DFT results

When orthorhombic SnGaAg2Sr(010) surface (Imm2) (9.0 Å thick layer) is calculated with DFT (r2SCAN), the calculated energy band gap is 0.00 eV. When monoclinic Pt3TiS3Se5 (Cm) is calculated with HSE06+D3(BJ), the calculated energy band gap is 0.57 eV. We ran hybrid DFT (HSE06) on tetragonal BiAu2Pd2(100) surface (P4/mbm) (14.5 Å thick layer) and found that its calculated energy band gap is 0.00 eV. We ran hybrid DFT (HSE06) on tetragonal Sn4PtNiFe2Nb4 (I-4) and found that its calculated energy band gap is 0.76 eV. We ran hybrid DFT (HSE06) on Sr3Au2Sn2 (C2/m) and found that its calculated energy band gap is 0.00 eV. We ran r²SCAN+D3(BJ)-ATM on trigonal Ir2CaO6(10-11) surface (P-31m) (13.2 Å thick layer) (remark: doubtful: the gap is so narrow that the bands may be crossed or inverted) and found that its calculated energy band gap is 0.06 eV. When tetragonal Co4NiMn5 (P4/mmm) is calculated with PBEsol+DMFT, the calculated energy band gap is 0.00 eV. When tetragonal Ga2Co3Fe(101) surface (P4/mmm) (10.8 Å thick layer) is calculated with DFT (r2SCAN), the calculated energy band gap is 0.00 eV. When tetragonal NiRh2Mg(100) surface (I-4m2) (3.7 Å thick layer) is calculated with hybrid DFT (HSE06), the calculated energy band gap is 0.00 eV. Experimentally, RuO2 (P42/mnm) has a band gap of 0 eV (a metal, no gap). We ran DFT (LDA) on monoclinic ruthenium(IV) oxide (RuO2) (C2/m) and found that its calculated energy band gap is 0.00 eV. We ran HISS on tetragonal Ga2BAs3 (I-4m2) and found that its calculated energy band gap is 1.60 eV. We ran hybrid DFT (HSE06) on tetragonal CaSrGe(100) surface (P4/nmm) (22.0 Å thick layer) and found that its calculated energy band gap is 0.57 eV. We ran hybrid DFT (HSE06) on the (010) surface of Hg3Zn2Se2Te3 (Cm) (8.7 Å film) and found that its calculated energy band gap is 1.70 eV. We ran DFT (PBEsol) on a (110) film of Ta5W4Ru (about 9 Å thick, with Cu for the outermost Ru) and found that its calculated energy band gap is 0.00 eV. When orthorhombic IrPTe(001) surface (Pbca) (18.3 Å thick layer) is calculated with hybrid DFT (HSE06), the calculated energy band gap is 1.14 eV. When monoclinic InCoTi2 (C2/m) is calculated with DFT (LDA), the calculated energy band gap is 0.00 eV.